Formula  Symmetry  Case  Functional  Remark  Result  expt.
RbHgScF6  P312  -2.4% uniaxial strain along [11-20]  r2SCAN  -  volume per atom 19.2 Å³/atom  -
InSiS$_3$  P$\bar{3}$1m  -  SevenNet-l3i5+D3(BJ) (machine-learned potential)  -  elastic stiffness constant C$_{44}$ 8.65 GPa; max. Γ phonon freq. (computed cell) 581.8 cm^-1; Hill-averaged Poisson ratio 0.275  -
wurtzite BeO  P63mc  +5.4% shear strain between [11-20] and [0001]  PBEsol  without LO-TO splitting  highest-frequency Γ mode without LO–TO splitting 874 cm^-1  unstrained BeO (bromellite, P63mc): highest zone-centre phonon 1097 cm⁻¹ (Raman)
chalcopyrite cadmium tin phosphide  I$\bar{4}$2d  +4.5% shear strain between [110] and [001]  r2SCAN  -  strain energy E$_s$ 6.936 meV atom⁻¹; shear stress component 1.933 GPa  -
PdPtSe$_4$  C2/m  -0.75% biaxial strain in the (100) plane  r2SCAN+D3(BJ)  -  volume per atom 20.2 Å³/atom  -
rutile titania  -  -  r2SCAN  without LO-TO splitting  highest-frequency Γ mode without LO–TO splitting 812 cm^-1  highest zone-centre phonon 826 cm⁻¹ (rutile, Raman)
ordered Sr$_{0.25}$Ca$_{0.75}$S  R$\bar{3}$m  -  LDA  -  volume per atom 22.7 Å³/atom  -
C40 VSi2  P6222  -  SCAN  -  electronic density of states near the Fermi level (within about 0.2 eV) 0.542 states/eV per atom  -